Computed values

formula & symmetry & case & functional & remark & result & observed \\
\hline
SiO2 & I-4 & (110) surface, 6.3 Å film & LDA & - & computed min. direct gap 3.344 eV & bulk SiO2 (P42/mnm): optical gap = 8.75 eV (single crystal, 290 K, optical absorption threshold) \\
MgZn₅O₆ & P3m1, no. 156 & Ga_Zn defect (site 2 of 5), 1 in 15 & PBEsol & - & substitutional energy -0.24 eV & - \\
ZrGeO₄ & Cmmm, no. 65 & neutral Va_Ge defect, 24-atom cell & PBE & - & cell spin magnetic moment 4 μ_B; largest local spin magnetic moment μ_spin 1.048 μ_B & - \\
HfTi₃O₈ & Immm, no. 71 & Nb_Ti defect (site 2 of 2), 1 in 9 & PET-OMat-S (machine-learned potential) & - & substitutional energy 1.34 eV & - \\
Sc₄Au₄Sn₃Ge & P4̄3m, no. 215 & - & PBEsol & - & polycrystalline shear wave velocity 2.328 km/s; Debye temperature from elastic constants 278.3 K & - \\
CdZn₃SO₃ & Pm, no. 6 & - & PBEsol & - & ρ 5.472 g/cc; average nearest-neighbour interatomic distance 2.026 angstrom; length of lattice vector a 5.474 angstrom; b 3.464 angstrom; c 6.221 angstrom; lattice angle β of the conventional cell 91.70 deg & - \\
Ga₃AlP₄ & Pmm2, no. 25 & neutral Al_Ga defect (site 2 of 2), 32-atom cell & PBE & - & average outward relaxation of the first-neighbor shell around the defect -0.005 angstrom; maximum host-atom displacement 0.005 angstrom & - \\
B2 MgAu(110) surface & Pm3̄m, no. 221 & 6.9 Å film & PBE+D3 & - & WF 4.13 eV & - \\
Hf2S2SeTe & P3m1 & Bi substituting for Te, 1 in 4 & r2SCAN+D3(BJ) & doubtful & average DOS within approximately ±0.4 eV of the Fermi level 0.215 states/eV per atom & - \\
GaS & - & two-dimensional crystal & PBE & - & conduction band minimum below the vacuum level 3.55 eV & - \\
SnSiO₄ & P4̄2₁m, no. 113 & - & HSE06@PBE & - & computed min. direct gap 3.925 eV & - \\
AlB₂(112̄0) surface & P6/mmm, no. 191 & 6.0 Å film & LDA & - & average DOS within approximately ±0.2 eV of the Fermi level 0.234 states/eV per atom & - \\